Calculated properties

Compound, Symmetry, Case, Theory, Result, experiment
Cs2GaScO4, P2/m, -, HSE06, calculated smallest direct gap 3.696 eV; hole effective mass (harmonic mean over directions) 0.932 m₀; G_VRH 45.60 GPa; Young's modulus (Voigt–Reuss–Hill average) 119.5 GPa; Poisson's ratio (Voigt–Reuss–Hill average) 0.311; longitudinal sound velocity vl (polycrystalline) 5.251 km/s, -
Ba3AsCl3, Pm-3m, -, N12, calculated smallest direct gap 1.026 eV, -
ZrSn3SSe7, P3m1, -, r2SCAN+D3(BJ), calculated smallest direct gap 1.237 eV, -
BiF3 (bismuth(III) fluoride), Cmcm, -, LDA, calculated smallest direct gap 4.804 eV, -
Y2O2Te (yttrium oxytelluride), I4/mmm, same cell size and shape as La2O2Te, r2SCAN, calculated smallest direct gap 2.365 eV, -
SnGe2Si5, R3m, -, HSE06, calculated smallest direct gap 0.899 eV, -
CaBr2, Fm-3m, -, M06-SX, calculated smallest direct gap 5.270 eV, -
rutile SnO2, P42/mnm, -, MS2, calculated smallest direct gap 1.391 eV, band gap = 3.7 eV (rutile)
SbInS3, R3c, -, HSE06, calculated smallest direct gap 1.881 eV; hole effective mass (harmonic mean over directions) 0.754 m₀, -
ZnCd3SeTe3, Pmm2, -, evGW0@r2SCAN, calculated smallest direct gap 1.650 eV, -
trigonal lithium metaniobate, -, "(11-20) biaxial strain, ε = +0.5%", N12, calculated smallest direct gap 3.687 eV, unstrained LiNbO3 (R3c): smallest direct gap = 4.12 eV (optical absorption)
Cu2ZnTiS2Se2, Fmm2, -, HSE06, calculated smallest direct gap 1.617 eV; hole effective mass (harmonic mean over directions) 0.839 m₀, -
HfSiC2, P63mc, same cell size and shape as TiSiC2, EV93, calculated smallest direct gap 1.034 eV, -
Au2Al2SeS3, Cm, -, TASK, calculated smallest direct gap 3.027 eV, -
AgCdSbO4, I-4, same cell size and shape as AgZnSbO4, HSE06, calculated smallest direct gap 1.956 eV, -
K2LiGaF6, Fm-3m, on the lattice of K2LiAlF6, r2SCANh, calculated smallest direct gap 8.899 eV, -
gamma-indium(II) selenide, R3m, +1.5% uniaxial strain parallel to [1-100], MVS, calculated smallest direct gap 1.589 eV, "unstrained InSe (rhombohedral, R3m): smallest direct gap = 1.35 eV"
InGa2AlAs4, Amm2, -3% uniaxial strain parallel to [100], r2SCAN, calculated smallest direct gap 0.709 eV, -
Ag2HgGeS2Te2, C2, "-4.5% strain along the [010] axis, no transverse cell relaxation", HSE06, calculated smallest direct gap 0.944 eV, -
CdZn3O4, P-4m2, -, PBEsol, calculated smallest direct gap 0.187 eV, "CdZn3O4 (alloy, P63mc): band gap = 2.46 eV (film, near-band-edge luminescence)"
tetragonal SiS2, I-42d, -, M06, calculated smallest direct gap 5.118 eV, -
Al2PAs, P-4m2, +1.2% uniaxial strain parallel to [001], r2SCANh, calculated smallest direct gap 2.316 eV, -
ZrTi2HfO8, Cmmm, same cell size and shape as ZrTi2GeO8, PBEsol0, calculated smallest direct gap 4.848 eV, -
Bi4As2Se3S, Cm, -, HISS, calculated smallest direct gap 0.851 eV, -
RbAsS2, Cc, "(010) biaxial strain, ε = -1%", HSE06, calculated smallest direct gap 2.848 eV, -
CO2, Pnma, at 1 GPa, rVV10, calculated smallest direct gap 6.441 eV, -
NaZnP, P63/mmc, -, DD-RSH-CAM, calculated smallest direct gap 1.956 eV, -
CaCdZn2S4, Amm2, -0.75% uniaxial strain parallel to [100], r2SCANh, calculated smallest direct gap 2.781 eV, -
Sc2GaN3, I4/mmm, "(001) biaxial strain, ε = -1%", r2SCAN, calculated smallest direct gap 0.882 eV, -
HgI (dimercury diiodide), I4/mmm, -, HSE06+D3(BJ), calculated smallest direct gap 2.513 eV, -
Sc2PbSnO6, R3, -, HISS+SOC, calculated smallest direct gap 3.961 eV, -
CdZn3Se4, Pm, same cell size and shape as MgZn3Se4, r2SCAN+D3(BJ)-ATM, calculated smallest direct gap 1.637 eV, "CdZn3Se4 (alloy, F-43m): band gap = 2.46 eV (film, 15 K, photoluminescence)"